Simulation summary

Calculations on Sc4PtIr3 in I4/mmm, tetragonal with PBEsol yield a C33 of 219.6 GPa, a C44 of 81.86 GPa, a polycrystalline Poisson's ratio ν (Hill average) of 0.348, a longitudinal sound speed in the polycrystalline material of 4.593 km/s, an aggregate shear-wave velocity VS of 2.217 km/s and a Debye temperature from elastic constants of 291.5 K.
With HSE06, we obtain for titanium diselenide (TiSe2) in Pbcn, orthorhombic a calculated E_gap of 0.54 eV. Measurements on TiSe2 (1T, normal (undistorted) phase, P-3m1) find a band gap of 0.08 eV (single crystal, ARPES).
With HSE06, we obtain for LiNO2 in Imm2, orthorhombic a ΔHf of -0.89 eV atom⁻¹. As measured, LiNO2 (phase not stated) has a formation enthalpy of -372.4 kJ/mol (298 K).
Calculations on Mg6CdZnTe8 in P4/mmm with MACE-MPA-0 (machine-learned potential) (remark: without LO-TO splitting) yield an ω_max(Γ) of 165 cm⁻¹.